Calculations on Br6Cs2IrLi [P-3m1, No. 164] with r2SCAN yield a lattice constant a of 7.576 Å, a lattice constant c of 6.432 Å, a density of 4.906 g/cm³ and a mean distance to the nearest neighbour of 2.789 Å. With r²SCAN+D3(BJ), we obtain for HfSe4Ti [P2/m, No. 10] a lattice constant a of 6.114 Å, a lattice constant b of 3.653 Å, a lattice constant c of 6.327 Å, a density of 6.372 g/cm³, a mean distance to the nearest neighbour of 2.585 Å and a β of the conventional cell of 90.04 °. With r2SCAN, we obtain for Sc2ZnSnO6 [R3] (+2% uniaxial strain along [0001]) a lattice constant a of 5.280 Å, a lattice constant c of 14.55 Å, a density of 5.245 g/cm³, a mean distance to the nearest neighbour of 2.036 Å, a shortest distance from Sn to its first shell of neighbours of 2.031 Å and a longest distance from Sn to its first shell of neighbours of 2.139 Å. Calculations on MgO3Zn2 [P3m1, No. 156] ((0001) in-plane biaxial strain of +4.5%) with r2SCAN yield a lattice constant a of 3.373 Å, a lattice constant c of 7.611 Å, a density of 4.497 g/cm³, a mean distance to the nearest neighbour of 1.987 Å, a shortest distance from O to its first shell of neighbours of 1.983 Å and a longest distance from O to its first shell of neighbours of 2.029 Å. Calculations on AlGa2N5Sc2 [R3m, No. 160] (at a pressure of 9 GPa) with r2SCAN yield a lattice constant a of 3.012 Å, a lattice constant c of 36.69 Å, a density of 5.641 g/cm³, a mean distance to the nearest neighbour of 2.111 Å, a shortest distance from Ga to its first shell of neighbours of 2.091 Å and a longest distance from Ga to its first shell of neighbours of 2.123 Å. With r2SCAN, we obtain for CoIn2 [P4/mmm] a lattice constant a of 4.454 Å, a lattice constant c of 2.907 Å, a density of 8.309 g/cm³ and a mean distance to the nearest neighbour of 2.659 Å. When CoIn2 (CuMg2 type, Fddd) is measured, the density is 8.68 g/cm³. Calculations on CdK2S4Sn [I-42m, No. 121] with r2SCAN yield a lattice constant a of 7.802 Å, a lattice constant c of 6.762 Å, a density of 3.530 g/cm³, a mean distance to the nearest neighbour of 2.660 Å, a shortest distance from Cd to its first shell of neighbours of 2.596 Å and a longest distance from Cd to its first shell of neighbours of 2.596 Å. When CdK2S4Sn (monoclinic) is measured, the density is 3.209 g/cm³ (calculated from lattice parameters, X-ray). Calculations on C4Mo2TiW [Pmm2, No. 25] with r2SCAN yield a lattice constant a of 2.802 Å, a lattice constant b of 2.936 Å, a lattice constant c of 10.18 Å, a density of 9.354 g/cm³ and a mean distance to the nearest neighbour of 2.182 Å. With r2SCAN, we obtain for BCoPtY2 [P4/mmm, No. 123] a lattice constant a of 5.019 Å, a lattice constant c of 3.654 Å, a density of 7.984 g/cm³, a mean distance to the nearest neighbour of 2.356 Å and a mean distance from B to its 2 nearest neighbours of 1.827 Å. Calculations on H3Na2Rb [Immm, No. 71] (uniaxial strain ε = +0.75% along [001]) with HSE06 yield a lattice constant a of 3.877 Å, a lattice constant b of 4.755 Å, a lattice constant c of 12.09 Å, a density of 2.005 g/cm³, a mean distance to the nearest neighbour of 2.429 Å and a shortest distance from Na to its first shell of neighbours of 2.284 Å. With r2SCAN, we obtain for Be2HgMg2S5 [I-4m2, No. 119] (at a pressure of 1.5 GPa) a lattice constant a of 3.715 Å, a lattice constant c of 27.86 Å, a density of 3.692 g/cm³, a mean distance to the nearest neighbour of 2.266 Å and a mean distance from the Be site to its 4 nearest neighbours of 2.160 Å. Calculations on CrNb5 [Cmmm, No. 65] (at a pressure of 15 GPa) with r2SCAN yield a lattice constant a of 4.575 Å, a lattice constant b of 13.08 Å, a lattice constant c of 3.162 Å, a density of 9.062 g/cm³, a mean distance to the nearest neighbour of 2.637 Å and a shortest distance from Cr to its first shell of neighbours of 2.594 Å. Calculations on Bi2MgTe4 [R-3m, No. 166] with HSE06+D3 yield a lattice constant a of 4.334 Å, a lattice constant c of 41.39 Å, a density of 7.050 g/cm³ and a mean distance to the nearest neighbour of 3.001 Å. With r2SCAN, we obtain for Al3Cu2 [P-3m1, No. 164] a lattice constant a of 4.101 Å, a lattice constant c of 4.991 Å, a density of 4.751 g/cm³, a mean distance to the nearest neighbour of 2.456 Å, a shortest distance from Cu to its first shell of neighbours of 2.446 Å and a longest distance from Cu to its first shell of neighbours of 2.856 Å. Experiment gives it a = 4.106, c = 5.094 Å (powder). With r2SCAN, we obtain for CaRh4Sn4Sr [Cmmm, No. 65] (uniaxial strain ε = -1.5% along [001]) a lattice constant a of 6.248 Å, a lattice constant b of 11.48 Å, a lattice constant c of 6.138 Å, a density of 7.648 g/cm³, a mean distance to the nearest neighbour of 2.753 Å and a shortest distance from Sn to its first shell of neighbours of 2.587 Å. With r2SCAN, we obtain for cubic AsGa a lattice constant a of 5.667 Å, a density of 5.280 g/cm³, a mean distance to the nearest neighbour of 2.454 Å and a shortest distance from Ga to another atom of 2.454 Å. As measured, AsGa (F-43m) has a = 5.65 Å (300 K) and a density of 5.36 g/cm³ (zincblende). With r2SCAN, we obtain for Mg3O8V2 [Cmce, No. 64] ((001) in-plane biaxial strain of -0.5%) a lattice constant a of 6.001 Å, a lattice constant b of 11.38 Å, a lattice constant c of 8.321 Å, a density of 3.539 g/cm³, a mean distance to the nearest neighbour of 1.787 Å and a shortest distance from V to its first shell of neighbours of 1.693 Å. Experimentally, Mg3O8V2 (Cmce) has a = 6.061, b = 11.44, c = 8.312 Å (powder XRD, on the paper's own axes). Experimentally, unstrained Mg3O8V2 (orthorhombic, Cmce) has a density of 3.473 g/cm³ (calculated from X-ray cell). With r2SCAN, we obtain for HfIn6Sc4Ti [I4/mmm, No. 139] ((001) in-plane biaxial strain of +1.5%) a lattice constant a of 4.497 Å, a lattice constant c of 26.01 Å, a density of 6.914 g/cm³, a mean distance to the nearest neighbour of 3.109 Å, a shortest distance from Hf to its first shell of neighbours of 3.077 Å and a longest distance from Hf to its first shell of neighbours of 3.180 Å. Calculations on antifluorite CMg2 with r2SCAN yield a lattice constant a of 5.422 Å, a density of 2.526 g/cm³, a mean distance to the nearest neighbour of 2.348 Å, a shortest distance from C to its first shell of neighbours of 2.348 Å and a longest distance from C to its first shell of neighbours of 2.348 Å. Experimentally, it has a density of 2.503 g/cm³ (cubic). With r2SCAN, we obtain for InNi2PdSb [P3m1, No. 156] (at a pressure of 10 GPa) a lattice constant a of 4.119 Å, a lattice constant c of 5.223 Å, a density of 9.963 g/cm³, a mean distance to the nearest neighbour of 2.510 Å, a shortest distance from Sb to its first shell of neighbours of 2.389 Å and a longest distance from Sb to its first shell of neighbours of 2.848 Å. With r2SCAN, we obtain for Au3VSe4 [P-43m] a lattice constant a of 6.013 Å, a density of 7.315 g/cm³ and a mean distance to the nearest neighbour of 2.469 Å. With r2SCAN, we obtain for HgMgS3Zn [Imm2, No. 44] a lattice constant a of 3.984 Å, a lattice constant b of 3.995 Å, a lattice constant c of 17.06 Å, a density of 4.728 g/cm³ and a mean distance to the nearest neighbour of 2.416 Å. Calculations on HfPtS6Sn [P3m1, No. 156] with r²SCAN+D3(BJ) yield a lattice constant a of 3.606 Å, a lattice constant c of 17.04 Å, a density of 5.925 g/cm³ and a mean distance to the nearest neighbour of 2.497 Å. Calculations on AsGaSZn [R3m, No. 160] ((0001) in-plane biaxial strain of +2.25%) with r2SCAN yield a lattice constant a of 4.010 Å, a lattice constant c of 18.95 Å, a density of 4.571 g/cm³, a mean distance to the nearest neighbour of 2.390 Å, a shortest distance from As to its first shell of neighbours of 2.431 Å and a longest distance from As to its first shell of neighbours of 2.442 Å.